DFT results

crystal & symmetry & case & method & remark & result & observed \\
\hline
CaGeO2(O2) & P21/c & - & r²SCAN+rVV10 & - & average volume per atom 11.0 Å3/atom & - \\
cubic AsP & #198 & - & r2SCAN meta-GGA & - & average volume per atom 21.8 Å3/atom & - \\
tetragonal NbAg2O3 & #123 & - & r2SCAN meta-GGA & - & E_f -1.58 eV/atom & - \\
trigonal Ga3PdCo & #156 & double counting: fixed, bands: pbesol, kelvin: 600 & PBEsol+DMFT at 600 K with a fixed double counting, paramagnetic & - & energy gap from paramagnetic DMFT 0.0 eV; mass enhancement m*/m from DFT+DMFT 1.28; DMFT Sommerfeld coefficient per mole of formula units 7.4 mJ/(mol K²); largest long-lived local moment of the paramagnet along a single axis from dynamical mean-field theory 0.20 μ_B; maximum instantaneous local moment along a single axis (DMFT) 1.38 μ_B & - \\
trigonal Zn2OSe & #143 & - & r²SCAN+rVV10 & - & crystal density 5.64 g/cm3; energy relative to competing phases 75 meV atom⁻¹; E_coh 3.40 eV/atom & - \\
orthorhombic Sc2Sr2O5 & #51 & - & r2SCAN meta-GGA & - & crystal density 4.41 g/cm3; energy relative to competing phases 89 meV atom⁻¹; E_coh 6.28 eV/atom & - \\
V2FeAl & F-43m & - & r2SCAN meta-GGA & - & crystal density 5.87 g/cm3; energy relative to competing phases 42 meV atom⁻¹; E_coh 4.63 eV/atom; DOS at the Fermi level 0.07 per eV per atom & - \\
monoclinic RuCr2Sb6 & #14 & - & r²SCAN+rVV10 & - & E_f -0.14 eV/atom & - \\
triclinic InCoTeO5 & #1 & - & r²SCAN+U+rVV10 & - & average volume per atom 12.3 Å3/atom & - \\
Mn2TaAl & Fm-3m & - & GGA-PBEsol & - & computed band gap 0.00 eV & - \\
trigonal SnLa2SrTe2 & #164 & - & r2SCAN meta-GGA & - & shear elastic modulus 27 GPa; Young's modulus 66 GPa & - \\
MgZn4Te5 & R3m & - & HSE06+D3 & - & computed band gap 2.44 eV & - \\
Al2Te2S & P21/c & - & r²SCAN+rVV10 & - & crystal density 3.94 g/cm3; energy relative to competing phases 41 meV atom⁻¹; E_coh 3.85 eV/atom & - \\
SbOF & P21/m & - & r²SCAN+rVV10 & - & average volume per atom 16.9 Å3/atom & SbOF (Pnma): volume = 16.62 Å³/atom (diffraction) \\
orthorhombic Co4Zr12C11N & #47 & - & GGA-PBEsol & - & bulk modulus 215 GPa & - \\
orthorhombic MnCdGeO4 & #62 & - & r²SCAN+U+rVV10 & - & E_FM − E_min (minimum over collinear and non-collinear orders) 9 meV per magnetic atom & - \\
monoclinic ScLaSr2O5 & #15 & - & r2SCAN meta-GGA & - & magnetic moment 0.00 μ_B/atom & - \\
monoclinic V3Hf4Mg4N11 & #12 & - & r2SCAN meta-GGA & - & average volume per atom 10.5 Å3/atom & - \\
rhombohedral Ni3CaSe4 & #166 & - & r2SCAN meta-GGA & - & E_f -0.76 eV/atom & - \\
trigonal Ge3Se4 & #164 & - & r²SCAN+rVV10 & - & average volume per atom 23.2 Å3/atom & - \\
triclinic RaFe2O3(OH)2·9H2O & #2 & - & r²SCAN+U+rVV10 & - & average volume per atom 8.4 Å3/atom & - \\
orthorhombic dipotassium manganate (K2MnO4) & #62 & - & r²SCAN+U & the magnetic order is undecided & magnetic moment 0.14 μ_B/atom & - \\
Sr2Y2O5 & P21/m & - & r2SCAN meta-GGA & - & crystal density 5.17 g/cm3; E_coh 6.33 eV/atom & - \\
MgZnTe2 & Pna21 & - & HSE06 hybrid DFT & - & magnetic moment 0.00 μ_B/atom & - \\